Computed values

Q: What does LDA give for sodium gallium hydride (NaGaH$_{4}$) (Cmcm, #63)?
A: The volume per atom is 12 Å^3/atom.
In experiments on it, the volume is 13.32 Å³/atom (diffraction).

Q: What does r2SCAN give for cubic cadmium peroxide (-3.6% biaxial strain in the (110) plane, other dimensions held)?
A: The static dielectric constant is 9.